| Compound | Symmetry | Case | Functional | Remark | Result | experiment |
|---|---|---|---|---|---|---|
| CuAl2O2S2 | #74 | Cl(S), 1 out of 8 | DFT (PBEsol) | - | lattice constant a 5.987 Å; lattice constant b 7.058 Å; lattice constant c 8.535 Å; mean distance from the doped site to its 5 nearest neighbours 2.509 Å; change in volume per atom -0.042 % | - |
| wurtzite ZnSe | P63mc | Cu substituting for Zn, under +2% of biaxial strain in the (0001) plane, 5.56% Cu | DFT (PBEsol) | - | lattice constant a 4.059 Å; lattice constant c 6.444 Å; mean distance from the doped site to its 4 nearest neighbours 2.410 Å; change in volume per atom -0.340 % | - |
| CdZn2Se3 | #156 | Bi(Se) (next to 3 Cd and 1 Zn), 1 out of 12 | DFT-LDA | - | lattice constant a 4.029 Å; lattice constant c 10.23 Å; mean distance from the doped site to its 4 nearest neighbours 2.715 Å; change in volume per atom 2.048 % | - |
| YAlPAs | Pmm2 | - | r2SCAN meta-GGA | - | lattice constant a 4.109 Å; lattice constant b 4.184 Å; lattice constant c 6.221 Å | - |
| HfTiGe2Si2 | #5 | - | DFT (PBEsol) | - | lattice constant a 4.994 Å; lattice constant b 8.526 Å; lattice constant c 5.058 Å; density 7.582 g/cm³; mean distance to the nearest neighbour 2.617 Å; β of the conventional cell 119.5 ° | - |
| GeSi4 | #8 | Ga(Ge) (site 1 of 2), with 16.7% gallium | r2SCAN meta-GGA | - | lattice constant a 12.87 Å; lattice constant b 3.867 Å; lattice constant c 9.491 Å; mean distance from the doped site to its 4 nearest neighbours 2.390 Å; change in volume per atom 0.104 % | - |
| CaF2 | #62 | - | DFT (PBEsol) | - | lattice constant a 5.904 Å; lattice constant b 3.564 Å; lattice constant c 6.952 Å | a = 6.018, b = 3.614, c = 7.023 Å (single crystal, single-crystal X-ray diffraction, on the paper's own axes) |
| InGa2Al2As5 | #8 | Si(Ga) (site 1 of 2), 1 out of 6 | DFT (PBEsol) | - | lattice constant a 7.095 Å; lattice constant b 4.068 Å; lattice constant c 16.73 Å; mean distance from the doped site to its 4 nearest neighbours 2.421 Å; change in volume per atom 0.252 % | - |
| Sc2AlN3 | #71 | - | DFT (PBEsol) | - | lattice constant a 3.061 Å; lattice constant b 4.419 Å; lattice constant c 9.157 Å; density 4.261 g/cm³; mean distance to the nearest neighbour 2.126 Å; shortest distance between two atoms 2.092 Å | - |
| W3MoSe6Te2 | #156 | Sb(Se) (site 1 of 6), 1 out of 18 | PBE+D3(BJ) | - | lattice constant a 3.337 Å; lattice constant c 26.04 Å; mean distance from the doped site to its 3 nearest neighbours 2.741 Å; change in volume per atom 0.267 % | - |
| Mg2SSe | #156 | P(Se) (site 1 of 2), 1 out of 8 | DFT (PBE) | - | lattice constant a 4.114 Å; lattice constant c 13.56 Å; mean distance from the doped site to its 4 nearest neighbours 2.537 Å; change in volume per atom -0.302 % | - |
| MgZnO2 | #156 | Ga(Zn) (site 1 of 2), with 12.5% gallium | DFT (PBEsol) | - | lattice constant a 3.267 Å; lattice constant c 10.35 Å; mean distance from the doped site to its 4 nearest neighbours 1.897 Å; change in volume per atom 0.848 % | - |
| SnGeSiN4 | #11 | B(Ge), with 25% boron | r2SCAN meta-GGA | - | lattice constant a 7.985 Å; lattice constant b 3.076 Å; lattice constant c 8.093 Å; mean distance from the doped site to its 4 nearest neighbours 1.613 Å; change in volume per atom -3.828 % | - |
| Mg5Al3 | Amm2 | Zn substituting for Al (site 2 of 3), 1 in 24 | DFT (PBE) | - | lattice constant a 5.015 Å; lattice constant b 6.102 Å; lattice constant c 10.52 Å; mean distance from the doped site to its 12 nearest neighbours 3.042 Å; change in volume per atom -0.132 % | - |
| In5AlP6 | #6 | As(P) (site 3 of 6), 1 out of 12 | DFT (PBE) | - | lattice constant a 7.232 Å; lattice constant b 4.173 Å; lattice constant c 10.22 Å; mean distance from the doped site to its 4 nearest neighbours 2.632 Å; change in volume per atom 0.926 % | - |
| Cu4InGa3O8 | C2/m | - | DFT-LDA | - | lattice constant a 23.21 Å; lattice constant b 3.012 Å; lattice constant c 5.253 Å | - |
| IrCo2Pt3 | #164 | Pd(Pt) (next to 3 Co, 3 Ir and 6 Pt), with 16.7% palladium | DFT (PBEsol) | - | lattice constant a 2.689 Å; lattice constant c 12.96 Å; mean distance from the doped site to its 12 nearest neighbours 2.676 Å; change in volume per atom -0.365 % | - |
| CeLaH4 | #166 | Sr(Ce), with 25% strontium | DFT (PBEsol) | - | lattice constant a 3.911 Å; lattice constant c 19.16 Å; mean distance from the doped site to its 8 nearest neighbours 2.482 Å; change in volume per atom 2.473 % | - |
| In3GaO6 | #146 | - | DFT (PBE) | - | lattice constant a 5.455 Å; lattice constant c 14.45 Å; density 6.826 g/cm³; mean distance to the nearest neighbour 2.077 Å; mean distance from In to its 6 nearest neighbours 2.219 Å | - |
| Zr2TiN3 | #164 | Nb(Ti), 1 out of 4 | DFT (PBEsol) | - | lattice constant a 3.158 Å; lattice constant c 7.693 Å; mean distance from the doped site to its 6 nearest neighbours 2.204 Å; change in volume per atom 0.795 % | - |
| In5As3Sb2 | Cm | Hg substituting for In (site 2 of 5), 20% Hg | DFT (PBE) | - | lattice constant a 14.97 Å; lattice constant b 4.441 Å; lattice constant c 11.08 Å; mean distance from the doped site to its 4 nearest neighbours 2.703 Å; change in volume per atom -0.378 % | - |
| Si6GeSn5 | #156 | - | DFT (PBE) | - | lattice constant a 4.214 Å; lattice constant c 20.90 Å | - |
| VCr3C4 | #47 | Mn(Cr) (site 1 of 2), 1 out of 12 | DFT (PBE) | doubtful: the cells may differ in a second way, such as a distortion that only some of them made, so their differences needn't come from the stated change | lattice constant a 2.918 Å; lattice constant b 4.134 Å; lattice constant c 5.792 Å; mean distance from the doped site to its 6 nearest neighbours 2.057 Å; change in volume per atom 0.842 % | - |
| Ga2TeS | - | isolated sheet | DFT (PBE) | - | lattice constant a 3.898 Å; mean distance to the nearest neighbour 2.504 Å; height between the outermost atoms 4.822 Å; mean distance from Te to its 3 nearest neighbours 2.639 Å | - |
| Na2ZnHfO4 | #12 | - | r2SCAN meta-GGA | - | lattice constant a 10.89 Å; lattice constant b 3.145 Å; lattice constant c 5.449 Å; density 6.375 g/cm³; mean distance to the nearest neighbour 2.171 Å; β of the conventional cell 98.88 ° | - |
| ZrTiO4 | #4 | Bi(Ti), 1 out of 4 | DFT (PBE) | - | lattice constant a 5.155 Å; lattice constant b 5.048 Å; lattice constant c 5.471 Å; mean distance from the doped site to its 7 nearest neighbours 2.305 Å; change in volume per atom 7.487 % | - |
| CuAu-ordered Ga2PAs | #115 | Hg(Ga), with 12.5% mercury | r2SCAN meta-GGA | - | lattice constant a 3.959 Å; lattice constant c 5.617 Å; mean distance from the doped site to its 4 nearest neighbours 2.521 Å; change in volume per atom 2.566 % | - |
| double perovskite Cs2AgInF6 | Fm-3m | - | r2SCAN meta-GGA | - | lattice constant a 9.057 Å | - |
| RbW2O6 | #225 | - | DFT (PBEsol) | - | lattice constant a 7.762 Å | - |
| CuIn2PS2 | #119 | - | DFT (PBEsol) | - | lattice constant a 4.016 Å; lattice constant c 16.59 Å | - |
| Ga2AlAs2Sb | #31 | - | DFT (PBEsol) | - | lattice constant a 4.129 Å; lattice constant b 12.39 Å; lattice constant c 5.814 Å; density 4.892 g/cm³; mean distance to the nearest neighbour 2.489 Å; shortest distance between two atoms 2.465 Å | - |
| Ca6O4SeS | P-3m1 | - | DFT (PBEsol) | - | lattice constant a 3.581 Å; lattice constant c 17.87 Å | - |